First-principles data

Q: What does PET-OMat-S (machine-learned potential) give for monoclinic Sc3SiSe2 (space group C2/c, #15)?
A: The bulk modulus is 79 GPa.

Q: What does HSE12 give for the (010) surface of Ga2AlAsSe3 (space group Cm) (3.9 Å film)?
A: The computed band gap is 3.75 eV.

Task: estimate the DFT-r2SCAN result for a neutral missing N atom in rock-salt neptunium nitride (supercell size: 32 atoms).
Answer: density of states within about 0.4 eV of the Fermi level 1.325 states/eV per atom, spin polarisation near the Fermi level 58.28 %, net spin moment of the cell 52.76 μB and largest spin moment on one atom 3.371 μB

Q: What does AM05 give for a neutral missing Si atom in tetragonal CaPt3Si (space group I4mm, #107) (supercell size: 25 atoms)?
A: The density of states within about 0.4 eV of the Fermi level is 0.321 states/eV per atom.

Task: estimate the HSE12s result for the (110) tetragonal GeSi2 surface (space group I4_1/amd, #141) (d_slab = 12.4 Å, hydrogen termination).
Answer: computed band gap 1.66 eV

Task: estimate the PET-OMat-S (machine-learned potential) result for the (100) surface of MgAl2GeN4 (space group I-42m) (6.8 Å film).
Answer: surface energy 3.33 J/m²

Task: estimate the DFT-HSE06 result for the (10-10) hexagonal Sc2Fe3Cu surface (space group P6_3/mmc, #194) (4.2 Å slab).
Answer: computed band gap 0.00 eV

In experiments on Nb5Pd4As4 (I4/m), a = 10.446, c = 3.787 Å (diffraction).
Task: estimate the DFT-r2SCAN result for tetragonal Nb5Pd4As4 (space group I4/m, #87).
Answer: lattice constant a 10.55 Å, lattice constant c 3.778 Å, density 9.393 g/cm³, mean distance to the nearest neighbour 2.527 Å and shortest distance between two atoms 2.448 Å

Task: estimate the DFT-r2SCAN result for a neutral Sr antisite on the La site (next to 1 La, 12 Rh and 3 Sr) in rhombohedral SrLa3Rh8 (space group R3m, #160) (supercell size: 36 atoms).
Answer: mean outward shift of the defect site's first shell of neighbours 0.014 Å and largest shift of a host atom 0.056 Å

Task: estimate the DFT-PBEsol result for the (100) orthorhombic ZrNiGe surface (space group Pnma, #62) (6.5 Å slab).
Answer: density of states within about 0.2 eV of the Fermi level 0.703 states/eV per atom

Task: estimate the HSEsol result for tetragonal LaYGa2 (space group I4/mmm, #139).
Answer: density of states within about 0.4 eV of the Fermi level 0.352 states/eV per atom

Q: What does DFT-r2SCAN give for orthorhombic Mn2FePdNi8 (space group Amm2, #38)?
A: The density of states within about 0.4 eV of the Fermi level is 0.529 states/eV per atom, the spin polarisation near the Fermi level is -38.96 % and the largest spin moment on one atom is 3.760 μB.

Q: What does DFT-PBEsol give for a neutral Ru vacancy in Cs2RuCl2Br4 (space group I4/mmm) (36-atom cell)?
A: The mean outward shift of the defect site's first shell of neighbours is -0.029 Å and the largest shift of a host atom is 0.631 Å.

Task: estimate the PET-MAD-S 1.6 (machine-learned potential) result for monoclinic ordered BaScAuTe0.5Se2.5 (space group Pm, #6).
Answer: volume 27.2 Å³ per atom

Task: estimate the DFT-PBEsol result for a neutral missing Hf atom (next to 10 Cu, 2 Ga and 2 Hf) in orthorhombic Hf2Cu3Ga (space group Fmmm, #69) (36-site supercell, all Δμ = 0 relative to the elemental phases).
Answer: formation energy 2.70 eV

Task: estimate the DFT-r2SCAN result for the (110) tetragonal TiTaMoAl surface (space group P4mm, #99) (4.6 Å slab).
Answer: mean distance to the nearest neighbour 2.637 Å, distance between the film's outermost nuclei 3.139 Å and shortest distance between two atoms 2.561 Å